Ca2LaYCu2Se6 (Pm) | HSE06 | mean distance between the yttrium site and the 6 closest atoms: 2.869 Å
C<sub>5</sub>H<sub>4</sub>N<sub>2</sub>O<sub>3</sub>S<sub>2</sub> (P-1, no. 2) | r²SCAN0 | computed minimum direct band gap: 4.309 eV
Mg2 Pb1 Se2 Sn1 Te2 (P3m1, no. 156) | r²SCAN | strong-absorption onset (α = 10 μm⁻¹): 2.311 eV | reflectance (589 nm): 31.89 % | real refractive index (589 nm): 3.590 | absorption index k at 589 nm: 0.127 | real refractive index (193 nm): 1.622 | absorption index k at 193 nm: 1.598
purple plague (AuAl2) (Fm-3m), +2% uniaxial strain along [110] | LDA | cell volume per atom: 17.7 Å³ per atom [measured: unstrained AuAl2 (Fm-3m): volume 18.00 Å³/atom (diffraction)]
Cu1 In2 Ni2 Sn1 (P-6m2, no. 187) | r²SCAN+rVV10 | E<sub>form</sub>: 0.41 eV atom⁻¹
Co3 Pd5 (Pmm2, no. 25) | HSE06 (remark: doubtful: the cell isn't fully relaxed) | total magnetic moment per atom: 1.00 μB/atom
PdCu2Al (P4/mmm) | EAM (force field) (remark: doubtful: it relaxed to a cell whose proportions differ from the given one's by over 8%; without LO-TO splitting) | maximum zone-center phonon frequency (no LO-TO splitting): 287 cm⁻¹
Mo1 S1 Se2 Te1 W1 (P3m1, no. 156), +1% biaxial strain in the (0001) plane | BEEF-vdW | E<sub>strained</sub> − E<sub>unstrained</sub>: 2.421 meV/atom | average in-plane normal stress (+ tensile, − compressive): 1.770 GPa
La3 Pd4 Zn4 (Immm, no. 71) | OFR2 | E<sub>form</sub>: -0.70 eV atom⁻¹
O12 Ru7 Si2 (C2/c, no. 15) | MACE-MPA-0 (machine-learned potential) (remark: doubtful: it relaxed to a cell whose proportions differ from the given one's by over 8%; without LO-TO splitting) | maximum zone-center phonon frequency (no LO-TO splitting): 693 cm⁻¹
Mg1 O4 Sn3 (P4mm, no. 99) | rev-vdW-DF2 (remark: without LO-TO splitting) | maximum zone-center phonon frequency (no LO-TO splitting): 625 cm⁻¹
Ir1 O6 Sr3 (Fm-3m, no. 225) | r²SCAN | mass density: 5.997 g/cm^3 | mean nearest-neighbour distance: 2.176 Å | lattice constant a: 8.483 Å | mean first-shell distance at the Sr site: 2.869 Å
MgZrCo2 (Fm-3m) | PBEsol | cell volume per atom: 14.1 Å³ per atom
NbCo6Ti5 (Cmmm), at 8 GPa | PBEsol (remark: doubtful: the average over energy may be far from the value at the Fermi level itself, and can even change the other way) | density of states within about 0.4 eV of the Fermi energy: 1.153 states/eV per atom
Ni1 Pt2 Ti3 (R3m, no. 160) | r²SCAN+rVV10 | E<sub>form</sub>: -0.41 eV atom⁻¹
As4 Ge1 S1 Te6 (P-3m1, no. 164), +0.5% biaxial strain in the (0001) plane | SCAN+rVV10 | E<sub>strained</sub> − E<sub>unstrained</sub>: 0.390 meV/atom | average in-plane normal stress (+ tensile, − compressive): 0.514 GPa
F6 Na2 U1 (P321, no. 150) | HSE06 | cell volume per atom: 12.9 Å³ per atom [measured: F6 Na2 U1 (P3): volume 13.01 Å³/atom (diffraction)]
NbMo5Ir2 (P-4m2) | PBEsol | density of states within about 0.2 eV of the Fermi energy: 1.137 states/eV per atom
Ba5Sr3Ca2Zn2 (Imm2) | HSE12s+SOC | computed E<sub>gap</sub>: 0.00 eV
Co2NiCu4 (P1) | MACE-MPA-0 (machine-learned potential) | cell volume per atom: 11.5 Å³ per atom
As1 B1 Cl5 Ge1 H3 Si1 (P2<sub>1</sub>/m, no. 11), at 1 GPa | GW (G₀W₀@r²SCAN) | computed E<sub>gap</sub>: 4.77 eV
Cu1 Mg1 Se2 (P-6m2, no. 187) | r²SCAN | density of states within about 0.2 eV of the Fermi energy: 0.422 states/eV per atom | Fermi velocity averaged over the Fermi surface: 3.908 10⁵ m/s
NbMo2Ni (R-3m) | r²SCAN | lattice constant a: 2.735 Å | cell parameter along the c axis: 28.16 Å | mass density: 9.381 g/cm^3 | mean nearest-neighbour distance: 2.663 Å
Al2 Cu1 N1 Se2 (I-4m2, no. 119) | PET-MAD-S 1.6 (machine-learned potential) | lowest q = 0 optical phonon frequency ν<sub>opt</sub> (minus sign if imaginary): 70.49 cm⁻¹
Co1 Mn3 Ta2 (R-3m, no. 166) | SevenNet-0 (machine-learned potential) | lowest q = 0 optical phonon frequency ν<sub>opt</sub> (minus sign if imaginary): 52.77 cm⁻¹
In6 Pt1 Rh2 (P-3m1, no. 164) | LDA (remark: doubtful: it includes the strain energy of another functional's geometry) | E<sub>form</sub>: -0.23 eV atom⁻¹
scheelite-type barium tungsten oxide | HSE06+BSE | ground-state direct-exciton binding energy: 2.077 eV | lowest bright exciton energy: 4.644 eV | n at 589 nm including e–h interaction: 1.919 [measured: refractive index 1.84]
Ba4 I2 Pb1 Se1 (P2/m, no. 10) | PBEsol | E<sub>form</sub>: -1.49 eV atom⁻¹
Zn3STe2 (P3m1), +1% uniaxial strain along [1-100], other dimensions held | GLLB-SC | harmonic mean of the directional hole effective masses: 0.298 mₑ
C1 Cs1 N1 S1 (Pbcm, no. 57) | r²SCAN | effective mass of electrons: 1.01 mₑ
CH2ClI (Pna21) | optB86b-vdW | harmonic mean of the directional hole effective masses: 2.720 mₑ
Ge1 S4 Si1 (P222<sub>1</sub>, no. 17) | PBEsol | ΔE relative to the I-4 configuration: 3.212 meV/atom